Q: What does HSE06 give for Ba₈SnGe₇O₂₄ (space group P1)?
A: The volume is 17.4 Å³/atom.

Task: estimate the r²SCAN result for Zn₄BeS₅ (space group I4̄).
Answer: volume 18.5 Å³/atom

Q: What does r²SCAN give for Sr₃Ga₄O₉ (space group P1̄)?
A: The volume is 15.1 Å³/atom.

Measurements on YTiO3 (Pnma) find a volume of 11.55 Å³/atom (293 K, diffraction).
Task: estimate the HSE06 result for perovskite YTiO₃ (space group Pnma).
Answer: volume 11.5 Å³/atom

Experiment gives Mn3V2Si3O12 (Ia-3d) a volume of 10.35 Å³/atom (diffraction).
Task: estimate the r²SCAN+U result for Mn₃V₂Si₃O₁₂ (space group Ia3̄d).
Answer: volume 10.4 Å³/atom

Q: What does r²SCAN give for Pb₂(PO₄)I (space group P2₁/c)?
A: The volume is 20.3 Å³/atom.

Experiment gives TlI (Cmcm) a volume of 38.86 Å³/atom (diffraction).
Task: estimate the optB86b-vdW result for yellow thallium iodide.
Answer: volume 38.6 Å³/atom

As measured, SrPbO3 (Pnma) has a volume of 14.54 Å³/atom (diffraction).
Q: What does r²SCAN+rVV10 give for orthorhombic strontium plumbate?
A: The volume is 14.6 Å³/atom.

Q: What does r²SCAN give for Cs₂Pd₂Hg (space group R3̄m)?
A: The volume is 42.9 Å³/atom.

Q: What does r²SCAN give for Ti₃PtC (space group Imma)?
A: The volume is 14.2 Å³/atom.

Task: estimate the r²SCAN result for RbCuIn₆ (space group P4/mmm).
Answer: volume 27.0 Å³/atom

Task: estimate the r²SCAN+rVV10 result for MgCdZn2O4 (space group I-42m).
Answer: volume 12.7 Å³/atom

Q: What does r²SCAN give for AgIn₈(PF₆)₇F₆ (space group P1)?
A: The volume is 16.1 Å³/atom.

Task: estimate the r²SCAN result for ordered Hf₁.₅Ti₀.₅N (space group Pm).
Answer: volume 14.6 Å³/atom

Task: estimate the r²SCAN+rVV10 result for Bi₈Ge₇MoTe₂₀ (space group Cm).
Answer: volume 31.0 Å³/atom

Task: estimate the r²SCAN result for Cd₁₆TcSi₁₅N₃₂ (space group P1).
Answer: volume 12.0 Å³/atom